{"compound": "Lu2NbO5(OH)", "space_group": "P1", "system": "spin-unpolarized", "method": "r²SCAN", "computed Eg^dir [eV]": 3.95}
{"compound": "Fe2Mo3N6", "space_group": "P-31m", "method": "r²SCAN", "remark": "the magnetic order is undecided", "magnetization M [μB per atom]": 0.42}
{"compound": "Sb4Si3S12", "space_group": "P-43m", "method": "r²SCAN", "magnetization M [μB per atom]": 0.00}
{"compound": "CrAsO3 (chromium(III) arsenite)", "space_group": "R-3", "method": "r2SCAN+rVV10", "computed Eg^dir [eV]": 2.70}
{"compound": "α-B2O3", "space_group": "P3121", "system": "no spin", "method": "r²SCAN", "average volume per atom [Å^3/atom]": 9.1, "experimental value": "B2O3 (P3121): volume = 9.05 Å³/atom (diffraction)"}
{"compound": "CrO2Cl2", "space_group": "Fmm2", "method": "PBE", "average volume per atom [Å^3/atom]": 33.0}
{"compound": "LaNiSi2", "space_group": "Cmcm", "method": "r²SCAN", "formation energy from the elements [eV per atom]": -0.83}
{"compound": "CaNi", "space_group": "Pm-3m", "method": "r²SCAN", "D_calc [g cm⁻³]": 4.14, "cohesive energy Ec [eV per atom]": 3.25, "N(EF) [per eV per atom]": 0.37}
{"compound": "antiperovskite Fe3SnN", "space_group": "Pm-3m", "method": "PBE", "average volume per atom [Å^3/atom]": 11.8}
{"compound": "Na2YTl", "space_group": "Fm-3m", "method": "r²SCAN", "average volume per atom [Å^3/atom]": 25.9}
{"compound": "BaBiO2I", "space_group": "Cmcm", "method": "r2SCAN+rVV10", "magnetization M [μB per atom]": 0.00}
{"compound": "gahnite (zinc aluminate)", "method": "r2SCAN, quasi-harmonic to first order", "r²SCAN orientation-averaged coefficient of linear thermal expansion at 300 K [ppm/°C]": 5.7, "r²SCAN mean coefficient of linear thermal expansion (CLTE) between 300 and 1000 K [ppm/°C]": 7.7, "Grüneisen γ (300 K, r²SCAN)": 1.20, "thermal pressure coefficient αK_T at 300 K calculated with r²SCAN [MPa/K]": 3.55, "experimental value": "linear thermal expansion coefficient = 8.72 10⁻⁶/K (298 to 1273 K), Grüneisen parameter = 1.39 (spinel, powder, X-ray diffraction)"}